ordered Zr0.5Ti0.5Si2 (Pmmn), (010) surface, thickness t = 7.2 Å
functional: LDA (VWN)
remark: doubtful
average DOS within approximately ±0.2 eV of the Fermi level: 0.363 states/eV per atom

SnIn (C2/m), (010) surface, 10.1 Å film
functional: r2SCAN
average DOS within approximately ±0.2 eV of the Fermi level: 0.485 states/eV per atom

NbMo (Cmmm), (010) surface, 11.5 Å film
functional: PBEsol
remark: doubtful
average DOS within approximately ±0.2 eV of the Fermi level: 0.862 states/eV per atom

Zr2OsCu (P4/mmm), (110) surface, 9.2 Å film
functional: PBE
average DOS within approximately ±0.2 eV of the Fermi level: 0.783 states/eV per atom

Co2EuSi2 (I4/mmm), (101) surface, thickness t = 10.9 Å
functional: PBE
remark: doubtful
average DOS within approximately ±0.2 eV of the Fermi level: 1.254 states/eV per atom
spin polarization near E_F: 43.88 %

alpha-AgF2 (Pbca), sheet, 2 layers
functional: rev-vdW-DF2
remark: doubtful
average DOS within approximately ±0.2 eV of the Fermi level: 0.637 states/eV per atom

tungsten (Im-3m), (111) surface, thickness t = 3.6 Å
functional: PBE
average DOS within approximately ±0.2 eV of the Fermi level: 1.714 states/eV per atom

Ni9PtFe2 (P-3m1), (0001) surface, thickness t = 6.2 Å
functional: PBE
average DOS within approximately ±0.2 eV of the Fermi level: 1.246 states/eV per atom
max. atomic spin moment m_s: 3.082 μB

BiZnHgBr (P3m1)
functional: PBEsol
average DOS within approximately ±0.2 eV of the Fermi level: 0.198 states/eV per atom

ZrNb3C2N2 (P3m1), (11-20) surface, 4.6 Å film
functional: PBEsol
average DOS within approximately ±0.2 eV of the Fermi level: 0.730 states/eV per atom

hafnium monosilicide (P63/mmc), (10-10) surface, thickness t = 15.9 Å
functional: PW91
average DOS within approximately ±0.2 eV of the Fermi level: 0.264 states/eV per atom

CaF2-type In2Au, (110) surface, thickness t = 11.8 Å
functional: PBE
average DOS within approximately ±0.2 eV of the Fermi level: 0.418 states/eV per atom

PtCoSi4 (R-3m)
functional: PBE
average DOS within approximately ±0.2 eV of the Fermi level: 0.195 states/eV per atom
shear modulus (VRH average): 48.71 GPa
modulus of elasticity (Hill average): 132.8 GPa
single-crystal elastic constant C11: 233.2 GPa
single-crystal elastic constant C12: 111.3 GPa
single-crystal elastic constant C13: 131.3 GPa

ZnMn (Pm-3m), (110) surface, thickness t = 6.2 Å
functional: PBEsol
average DOS within approximately ±0.2 eV of the Fermi level: 0.857 states/eV per atom
spin polarization near E_F: -54.69 %
max. atomic spin moment m_s: 3.366 μB

tantalum, (110)-oriented film, slab thickness of about 14 Å
functional: PBEsol
average DOS within approximately ±0.2 eV of the Fermi level: 1.278 states/eV per atom

ordered Ta0.5Nb0.5N (P-6m2), (11-20) surface, thickness t = 7.3 Å
functional: PBEsol
average DOS within approximately ±0.2 eV of the Fermi level: 0.530 states/eV per atom

TaNbAsP (Imm2), (100) surface, 6.7 Å film
functional: PBEsol
average DOS within approximately ±0.2 eV of the Fermi level: 0.517 states/eV per atom

TaTiSi4 (F222), (110) surface, thickness t = 8.3 Å
functional: WC
average DOS within approximately ±0.2 eV of the Fermi level: 0.551 states/eV per atom

TaGeSi (P3212)
functional: PBE
average DOS within approximately ±0.2 eV of the Fermi level: 0.354 states/eV per atom

TiSiGe (P2/c), (001) surface, 12.0 Å film
functional: PBE
average DOS within approximately ±0.2 eV of the Fermi level: 0.565 states/eV per atom

HfZrN2 (I41/amd), (101) surface, 8.1 Å film
functional: LDA
average DOS within approximately ±0.2 eV of the Fermi level: 0.504 states/eV per atom

palladium (Fm-3m)
functional: r2SCAN
average DOS within approximately ±0.2 eV of the Fermi level: 1.995 states/eV per atom
average Fermi velocity: 3.026 10⁵ m/s

AlCo2Nb (P4/mmm), (110) surface, thickness t = 7.8 Å
functional: LDA
average DOS within approximately ±0.2 eV of the Fermi level: 1.110 states/eV per atom

Li3Ga2 (R-3m), (10-11) surface, 10.9 Å film
functional: PBEsol
average DOS within approximately ±0.2 eV of the Fermi level: 0.267 states/eV per atom

ordered ZrSnS0.5Se3.5 (Cm), nanosheet, layer count 1
functional: PBE+D3(BJ)
average DOS within approximately ±0.2 eV of the Fermi level: 0.188 states/eV per atom

hcp strontium (P63/mmc)
functional: PBE
average DOS within approximately ±0.2 eV of the Fermi level: 1.372 states/eV per atom
average Fermi velocity: 2.497 10⁵ m/s

TlNi2Se2 (I4/mmm), (100) surface, thickness t = 7.6 Å
functional: PBEsol
average DOS within approximately ±0.2 eV of the Fermi level: 1.073 states/eV per atom

ordered Hf0.5Ti0.5N (C2/m), (010) surface, thickness t = 4.6 Å
functional: LDA
average DOS within approximately ±0.2 eV of the Fermi level: 0.647 states/eV per atom

Fe3Ge (Pm-3m)
functional: WC
average DOS within approximately ±0.2 eV of the Fermi level: 0.753 states/eV per atom
average Fermi velocity: 2.478 10⁵ m/s
spin polarization near E_F: -59.06 %
max. atomic spin moment m_s: 2.170 μB
measured: ordered moment = 2.2 μB (for Fe, by magnetisation measurements)

ditantalum nitride (P-3m1), (10-10) surface, thickness t = 13.4 Å
functional: PBEsol
average DOS within approximately ±0.2 eV of the Fermi level: 0.568 states/eV per atom

MoHfC (P3m1)
functional: RPBE
average DOS within approximately ±0.2 eV of the Fermi level: 0.632 states/eV per atom
average Fermi velocity: 2.076 10⁵ m/s

rock-salt HfN (Fm-3m), (001) surface, 9.0 Å film
functional: PBE
average DOS within approximately ±0.2 eV of the Fermi level: 0.409 states/eV per atom